- trigonal Al3GaN6Y2 in P3m1: PET-OMAD-S+D3(BJ) (machine-learned potential) volume 10.2 Å³ per atom
- monoclinic Na6Sn2Zn in C2/m: PET-OMAD-S (machine-learned potential) volume 27.7 Å³ per atom [measured: volume 28.26 Å³/atom (293 K, diffraction)]
- CdHgZnS3 in P3m1: Stillinger-Weber (force field) volume 23.1 Å³ per atom
- Mn5Pt3Ni2 in P4/mmm: DFT (PBEsol) volume 13.4 Å³ per atom